{"compound": "InGeS3", "space_group": "P-31m", "method": "r²SCAN+rVV10", "r2SCAN phonon thermal conductivity in the a direction at 300 K from Boltzmann transport theory [W/mK]": 7.25, "lattice contribution to the thermal conductivity along b at 300 K (Boltzmann transport, r2SCAN meta-GGA) [W/mK]": 7.25, "κph ∥ c (300 K, BTE, r2SCAN) [W/mK]": 1.91, "MFP below which phonons contribute 50% of κ_lat at 300 K (r²SCAN, BTE) [nm]": 64.1, "4-phonon to total scattering rate ratio for heat-carrying modes (phonon BTE, r2SCAN, 300 K) [%]": 6.2, "vdW-corrected r2SCAN phonon thermal conductivity κph in the direction of best heat conduction at 300 K [W/mK]": 7.2}
{"compound": "KInTe2", "space_group": "I4/mcm", "method": "r²SCAN+rVV10", "r2SCAN phonon thermal conductivity in the a direction at 300 K from Boltzmann transport theory [W/mK]": 1.10, "lattice contribution to the thermal conductivity along b at 300 K (Boltzmann transport, r2SCAN meta-GGA) [W/mK]": 1.10, "κph ∥ c (300 K, BTE, r2SCAN) [W/mK]": 3.11, "MFP below which phonons contribute 50% of κ_lat at 300 K (r²SCAN, BTE) [nm]": 22.2, "mean κ_lat at 300 K with no phonon–isotope scattering (r2SCAN phonon BTE) [W/mK]": 1.79, "4-phonon to total scattering rate ratio for heat-carrying modes (phonon BTE, r2SCAN, 300 K) [%]": 13.0}
{"compound": "BaCu2SnSe4 (CBTSe)", "space_group": "Ama2", "method": "r²SCAN", "r2SCAN phonon thermal conductivity in the a direction at 300 K from Boltzmann transport theory [W/mK]": 1.18, "lattice contribution to the thermal conductivity along b at 300 K (Boltzmann transport, r2SCAN meta-GGA) [W/mK]": 0.96, "κph ∥ c (300 K, BTE, r2SCAN) [W/mK]": 1.36, "MFP below which phonons contribute 50% of κ_lat at 300 K (r²SCAN, BTE) [nm]": 33.4, "mean κ_lat at 300 K with no phonon–isotope scattering (r2SCAN phonon BTE) [W/mK]": 1.17, "4-phonon to total scattering rate ratio for heat-carrying modes (phonon BTE, r2SCAN, 300 K) [%]": 7.3}
{"compound": "AgZn2GaSe4", "space_group": "I-42m", "method": "r²SCAN", "r2SCAN phonon thermal conductivity in the a direction at 300 K from Boltzmann transport theory [W/mK]": 3.00, "lattice contribution to the thermal conductivity along b at 300 K (Boltzmann transport, r2SCAN meta-GGA) [W/mK]": 3.00, "κph ∥ c (300 K, BTE, r2SCAN) [W/mK]": 2.80, "MFP below which phonons contribute 50% of κ_lat at 300 K (r²SCAN, BTE) [nm]": 51.8, "mean κ_lat at 300 K with no phonon–isotope scattering (r2SCAN phonon BTE) [W/mK]": 2.96, "4-phonon to total scattering rate ratio for heat-carrying modes (phonon BTE, r2SCAN, 300 K) [%]": 22.9}
{"compound": "Rb3Ta(O2)4 (rubidium tetraperoxotantalate)", "space_group": "I-42m", "method": "r²SCAN", "r2SCAN phonon thermal conductivity in the a direction at 300 K from Boltzmann transport theory [W/mK]": 0.80, "lattice contribution to the thermal conductivity along b at 300 K (Boltzmann transport, r2SCAN meta-GGA) [W/mK]": 0.80, "κph ∥ c (300 K, BTE, r2SCAN) [W/mK]": 0.72, "MFP below which phonons contribute 50% of κ_lat at 300 K (r²SCAN, BTE) [nm]": 4.8, "mean κ_lat at 300 K with no phonon–isotope scattering (r2SCAN phonon BTE) [W/mK]": 0.77, "4-phonon to total scattering rate ratio for heat-carrying modes (phonon BTE, r2SCAN, 300 K) [%]": 28.6}
{"compound": "ScAlCO", "space_group": "P6_3mc", "method": "r²SCAN", "r2SCAN phonon thermal conductivity in the a direction at 300 K from Boltzmann transport theory [W/mK]": 27.71, "lattice contribution to the thermal conductivity along b at 300 K (Boltzmann transport, r2SCAN meta-GGA) [W/mK]": 27.71, "κph ∥ c (300 K, BTE, r2SCAN) [W/mK]": 23.79, "MFP below which phonons contribute 50% of κ_lat at 300 K (r²SCAN, BTE) [nm]": 55.5, "mean κ_lat at 300 K with no phonon–isotope scattering (r2SCAN phonon BTE) [W/mK]": 26.43, "4-phonon to total scattering rate ratio for heat-carrying modes (phonon BTE, r2SCAN, 300 K) [%]": 3.4}
{"compound": "TlTa3O9", "space_group": "P2_1/m", "method": "r²SCAN", "r2SCAN phonon thermal conductivity in the a direction at 300 K from Boltzmann transport theory [W/mK]": 2.14, "lattice contribution to the thermal conductivity along b at 300 K (Boltzmann transport, r2SCAN meta-GGA) [W/mK]": 3.81, "κph ∥ c (300 K, BTE, r2SCAN) [W/mK]": 1.91, "MFP below which phonons contribute 50% of κ_lat at 300 K (r²SCAN, BTE) [nm]": 4.4, "mean κ_lat at 300 K with no phonon–isotope scattering (r2SCAN phonon BTE) [W/mK]": 2.62, "4-phonon to total scattering rate ratio for heat-carrying modes (phonon BTE, r2SCAN, 300 K) [%]": 11.4}
{"compound": "ordered ZnSnSb1.5P0.5", "space_group": "C2", "method": "r²SCAN+rVV10", "r2SCAN phonon thermal conductivity in the a direction at 300 K from Boltzmann transport theory [W/mK]": 10.18, "lattice contribution to the thermal conductivity along b at 300 K (Boltzmann transport, r2SCAN meta-GGA) [W/mK]": 10.95, "κph ∥ c (300 K, BTE, r2SCAN) [W/mK]": 10.40, "MFP below which phonons contribute 50% of κ_lat at 300 K (r²SCAN, BTE) [nm]": 183.9, "mean κ_lat at 300 K with no phonon–isotope scattering (r2SCAN phonon BTE) [W/mK]": 10.83, "4-phonon to total scattering rate ratio for heat-carrying modes (phonon BTE, r2SCAN, 300 K) [%]": 12.5}
{"compound": "weberite-type Y3TaO7", "space_group": "C222_1", "method": "r²SCAN", "r2SCAN phonon thermal conductivity in the a direction at 300 K from Boltzmann transport theory [W/mK]": 2.15, "lattice contribution to the thermal conductivity along b at 300 K (Boltzmann transport, r2SCAN meta-GGA) [W/mK]": 2.12, "κph ∥ c (300 K, BTE, r2SCAN) [W/mK]": 3.16, "MFP below which phonons contribute 50% of κ_lat at 300 K (r²SCAN, BTE) [nm]": 17.5, "mean κ_lat at 300 K with no phonon–isotope scattering (r2SCAN phonon BTE) [W/mK]": 2.48, "4-phonon to total scattering rate ratio for heat-carrying modes (phonon BTE, r2SCAN, 300 K) [%]": 22.8}
{"compound": "scheelite-type calcium molybdate", "method": "r²SCAN", "r2SCAN phonon thermal conductivity in the a direction at 300 K from Boltzmann transport theory [W/mK]": 3.60, "lattice contribution to the thermal conductivity along b at 300 K (Boltzmann transport, r2SCAN meta-GGA) [W/mK]": 3.60, "κph ∥ c (300 K, BTE, r2SCAN) [W/mK]": 3.30, "MFP below which phonons contribute 50% of κ_lat at 300 K (r²SCAN, BTE) [nm]": 12.5, "mean κ_lat at 300 K with no phonon–isotope scattering (r2SCAN phonon BTE) [W/mK]": 3.53, "4-phonon to total scattering rate ratio for heat-carrying modes (phonon BTE, r2SCAN, 300 K) [%]": 5.6, "measured": "thermal conductivity 3.95 W/(m K) (in the basal plane, 295 K, quoted from Flournoy and Brixner 1965), thermal conductivity 3.8 W/(m K) (tetragonal, along c, 300 K)"}
{"compound": "SrP", "space_group": "P-62m", "method": "r²SCAN", "r2SCAN phonon thermal conductivity in the a direction at 300 K from Boltzmann transport theory [W/mK]": 5.10, "lattice contribution to the thermal conductivity along b at 300 K (Boltzmann transport, r2SCAN meta-GGA) [W/mK]": 5.10, "κph ∥ c (300 K, BTE, r2SCAN) [W/mK]": 5.54, "MFP below which phonons contribute 50% of κ_lat at 300 K (r²SCAN, BTE) [nm]": 41.3, "mean κ_lat at 300 K with no phonon–isotope scattering (r2SCAN phonon BTE) [W/mK]": 5.27, "4-phonon to total scattering rate ratio for heat-carrying modes (phonon BTE, r2SCAN, 300 K) [%]": 4.9}
{"compound": "RbScO2", "space_group": "P63/mmc", "method": "r²SCAN", "r2SCAN phonon thermal conductivity in the a direction at 300 K from Boltzmann transport theory [W/mK]": 9.99, "lattice contribution to the thermal conductivity along b at 300 K (Boltzmann transport, r2SCAN meta-GGA) [W/mK]": 9.99, "κph ∥ c (300 K, BTE, r2SCAN) [W/mK]": 7.10, "MFP below which phonons contribute 50% of κ_lat at 300 K (r²SCAN, BTE) [nm]": 17.5, "mean κ_lat at 300 K with no phonon–isotope scattering (r2SCAN phonon BTE) [W/mK]": 9.11, "4-phonon to total scattering rate ratio for heat-carrying modes (phonon BTE, r2SCAN, 300 K) [%]": 8.0}